Calculated properties

Within vdW-DF2, In1 Nd4 S9 Sb1 (P4₃2₁2, tetragonal) is found to have a lattice constant a of 10.491 Å and a lattice constant c of 28.809 Å. Experimentally, it has a = 10.072, c = 27.829 Å (293 K, diffraction).
Within PBE+D3, α-stannous oxide (P4/nmm, tetragonal) is found to have a lattice constant a of 3.837 Å and a lattice constant c of 4.760 Å. In experiments on it, a = 3.796 Å (litharge type (B10)).
Ge3 Mo5 (P6₃/mcm, hexagonal) was studied in B3LYP (remark: in its own antiferromagnetic order), where its net magnetic moment equals 0.0 μB per atom.
sodium trihydrogen selenite (P2₁/c, monoclinic) was studied in optB88-vdW, where its volume equals 12 Å³ per atom.
Within optB88-vdW, L21 Pd₂MnSn is found to have a spin moment of Mn of 3.93 μB. When it is measured, the ordered moment is 4.2 μB (for Mn).
Ag2 K1 S4 Sb1 (I-42m, tetragonal) (r2SCAN+rVV10 optimized structure) was studied in r2SCANh, where its computed band gap equals 1.2 eV.
magnesium aluminum oxide spinel was studied in HSE06+D3, where its static dielectric constant equals 8. Measurements on it find a static permittivity of 8.4 (spinel, single crystal, 298 K, at 1 MHz).
Within DFT (PBE), Ba6BiB3S12 (P21/c) is found to have a lattice constant a of 13.048 Å, a lattice constant b of 21.271 Å, a lattice constant c of 8.543 Å and a cell angle β of 102.09 degrees.
celestine (strontium sulfate) was studied in revPBE, where its volume equals 14 Å³ per atom. In experiments on it, the volume is 12.79 Å³/atom (diffraction).
6H-perovskite Ba₃MgSb₂O₉ was studied in DFT (PBEsol), where its volume equals 14 Å³ per atom. Experiment gives it a volume of 14.21 Å³/atom (diffraction).
cobalt triantimonide skutterudite was studied in optB86b-vdW, where its lattice constant a equals 9.063 Å. As measured, it has a = 9.034 Å (skutterudite, 298 K).
AgIO3 (Pca21) was studied in r2SCAN meta-GGA, where its volume equals 16 Å³ per atom. When it is measured, the volume is 15.94 Å³/atom (diffraction).